Calculated properties

At the PET-OMAD-S (machine-learned potential) level, ordered Hg3SnSe3.5Te0.5 (Pm, no. 6) shows a G_H of 16.31 GPa, a Young's modulus (Voigt–Reuss–Hill average) of 43.28 GPa, an isotropic Poisson ratio (VRH) of 0.327, a v_L (polycrystal) of 2.638 km s⁻¹, an aggregate shear-wave velocity V_S of 1.339 km s⁻¹ and a Θ_D (elastic) of 154.5 K.

According to LAK, BaSr2Ti3O9 (P4/mmm, no. 123) (+1.5% uniaxial strain along [110]) has a calculated direct gap E_g,dir of 2.677 eV.

At the PBE level, CSi3 (P-4m2) (+0.75% shear strain between [100] and [001]) shows an average DOS within approximately ±0.2 eV of the Fermi level of 0.113 states/eV per atom, a strain energy per atom of 0.283 meV atom⁻¹ and a shear stress of 0.804 GPa.

At the LDA (VWN) level, tetragonal PbTiO3 (P4mm, no. 99) shows a calculated direct gap E_g,dir of 2.179 eV.

According to MACE-MPA-0 (machine-learned potential), Ba2ScSbO6 (P4/mmm, no. 123) (P4/mmm order with 67% unlike pairs) has a cell volume per atom of 14.4 Å3/atom.

In the lab, unstrained Te (A8, P3121) shows a density of 6.2 g/cm³ (293 K). In the lab, unstrained Te (P3221) shows a = 4.447, c = 5.915 Å (diffraction). At the PBE+D3(BJ) level, trigonal Te (P3221) (+1.6% uniaxial strain along [11-20]) shows a lattice parameter a of 4.314 Å, a c of 5.947 Å, a calculated density of 6.567 g cm⁻³, a mean distance to the closest neighbouring atom of 2.913 Å, a minimum first-shell coordination distance d_min of Te of 2.913 Å and a distance from Te to its farthest first-shell neighbor of 2.917 Å.

At the PBEsol level, orthorhombic BaTiO3 (+3% uniaxial strain along [010]) shows a strain energy per atom of 6.680 meV atom⁻¹ and a longitudinal stress in uniaxial tension (+) or compression (−) of 5.523 GPa.

According to GFN1-xTB (tight binding), rock-salt AgCl (Fm-3m) (+2% biaxial strain in the (001) plane) has a strain energy per atom of 5.440 meV atom⁻¹ and an average in-plane stress (tensile positive) of 1.876 GPa.

According to PBE, NbMo (Pm-3m, no. 221) has a calculated density of 9.309 g cm⁻³, a mean distance to the closest neighbouring atom of 2.797 Å, a lattice parameter a of 3.230 Å and an average distance from the Nb site to its 8 nearest neighbors of 2.797 Å.

According to PBEsol, Sc2In3B3N8 (Pm, no. 6) has an effective mass of electrons of 0.25 m_e.

According to PBE, a free-standing 2D crystal of TaS2 (+2% biaxial strain in its plane) has an average DOS within approximately ±0.2 eV of the Fermi level of 0.815 states/eV per atom, a strain energy per atom of 12.57 meV atom⁻¹ and an average in-plane stress (tensile positive) of 2.925 N/m.

At the PBEsol level, In2GaAlP4 (P1) (P1 order with 58% unlike pairs) shows a configurational energy relative to the ordered Cm structure containing 46% unlike pairs of -10.65 meV atom⁻¹.